Calculations on AlLiCs2Cl6 [Fm-3m, no. 225] (+2.25% biaxial strain in (111), no Poisson relaxation) with hybrid DFT (HSE06) (remark: without LO-TO splitting) yield a maximum zone-center phonon frequency (no LO-TO splitting) of 322 cm⁻¹.

When GaP (F-43m) is measured, the highest zone-centre phonon is 364.2 cm⁻¹ (far-infrared ellipsometry). Calculations on NaCl-type gallium monophosphide with DFT (r2SCAN) (remark: without LO-TO splitting) yield a maximum zone-center phonon frequency (no LO-TO splitting) of 136 cm⁻¹.

With PET-OMat-S (machine-learned potential), we obtain for LiCa2SrBa [P4/mmm, no. 123] (remark: without LO-TO splitting) a maximum zone-center phonon frequency (no LO-TO splitting) of 307 cm⁻¹.

Calculations on In4NAs3 [Amm2, no. 38] with DFT (r2SCAN) (remark: without LO-TO splitting) yield a maximum zone-center phonon frequency (no LO-TO splitting) of 438 cm⁻¹.

Calculations on Ti3Zr3Ge2As [P-62m, no. 189] with DFT-PBEsol (remark: without LO-TO splitting) yield a maximum zone-center phonon frequency (no LO-TO splitting) of 314 cm⁻¹.

With hybrid DFT (HSE06), we obtain for SbTlF6 [R-3, no. 148] (remark: without LO-TO splitting) a maximum zone-center phonon frequency (no LO-TO splitting) of 633 cm⁻¹.

With DFT (r2SCAN), we obtain for ZnRu2V [P4/mmm, no. 123] (P = 4 GPa) (remark: without LO-TO splitting) a maximum zone-center phonon frequency (no LO-TO splitting) of 279 cm⁻¹.

With CAM-B3LYP, we obtain for AuRbF6 [R-3m, no. 166] (remark: without LO-TO splitting) a maximum zone-center phonon frequency (no LO-TO splitting) of 648 cm⁻¹.

With SevenNet-0 (machine-learned potential), we obtain for L12 titanium trialuminide (remark: without LO-TO splitting) a maximum zone-center phonon frequency (no LO-TO splitting) of 255 cm⁻¹.

Experiment gives Sb (R-3m) a highest zone-centre phonon of 150 cm⁻¹ (at room temperature, by Raman spectroscopy, on crystalline antimony of 99.999% purity). Calculations on rhombohedral Sb [R-3m] (+3.38% shear strain between [1-100] and [0001]) with DFT (r2SCAN) (remark: without LO-TO splitting) yield a maximum zone-center phonon frequency (no LO-TO splitting) of 158 cm⁻¹.

Calculations on MnNa3H6 [R-3, no. 148] (under biaxial strain of -2.4% in the (11-20) plane) with DFT (r2SCAN) (remark: without LO-TO splitting) yield a maximum zone-center phonon frequency (no LO-TO splitting) of 1820 cm⁻¹.

With DFT-PBEsol, we obtain for NaBGeO4 [I-4, no. 82] (remark: without LO-TO splitting) a maximum zone-center phonon frequency (no LO-TO splitting) of 929 cm⁻¹.

With MACE-MPA-0 (machine-learned potential), we obtain for C3A [I4/mmm, no. 139] (remark: without LO-TO splitting) a maximum zone-center phonon frequency (no LO-TO splitting) of 763 cm⁻¹.

Calculations on ordered Hf0.75Ti0.25Se1.25Te0.75 [P3m1, no. 156] (P = 4 GPa) with rVV10 (remark: without LO-TO splitting) yield a maximum zone-center phonon frequency (no LO-TO splitting) of 274 cm⁻¹.

With DFT (r2SCAN), we obtain for VAu3 [P4/nmm] (remark: without LO-TO splitting) a maximum zone-center phonon frequency (no LO-TO splitting) of 269 cm⁻¹.

With DFT-PBEsol, we obtain for Ti2Ta4C3 [P31m, no. 157] (remark: without LO-TO splitting) a maximum zone-center phonon frequency (no LO-TO splitting) of 693 cm⁻¹.

Calculations on L12 Pt3Zn with DFT-PBEsol (remark: without LO-TO splitting) yield a maximum zone-center phonon frequency (no LO-TO splitting) of 199 cm⁻¹.

With DFT (r2SCAN), we obtain for PdCaO3 [R-3, no. 148] (remark: without LO-TO splitting) a maximum zone-center phonon frequency (no LO-TO splitting) of 646 cm⁻¹.

With hybrid DFT (HSE06), we obtain for GaPtZr [P6_3/mmc, no. 194] ([11-20] axis strained uniaxially by +0.75%) (remark: without LO-TO splitting) a maximum zone-center phonon frequency (no LO-TO splitting) of 254 cm⁻¹.

With DFT-PBEsol, we obtain for FeTiB2 [Amm2, no. 38] (remark: without LO-TO splitting) a maximum zone-center phonon frequency (no LO-TO splitting) of 835 cm⁻¹.

Calculations on AuLaSb2 [P4/nmm, no. 129] with PET-OMat-S (machine-learned potential) (remark: without LO-TO splitting) yield a maximum zone-center phonon frequency (no LO-TO splitting) of 144 cm⁻¹.

Calculations on Ca2NaSbO [P4/mmm, no. 123] with DFT-PBEsol (remark: without LO-TO splitting) yield a maximum zone-center phonon frequency (no LO-TO splitting) of 364 cm⁻¹.

With PET-OMAD-S (machine-learned potential), we obtain for SnCu4Te4 [I-42m, no. 121] (remark: without LO-TO splitting) a maximum zone-center phonon frequency (no LO-TO splitting) of 189 cm⁻¹.

Calculations on Ti2Sn [Cmmm] with DFT (r2SCAN) (remark: without LO-TO splitting) yield a maximum zone-center phonon frequency (no LO-TO splitting) of 279 cm⁻¹.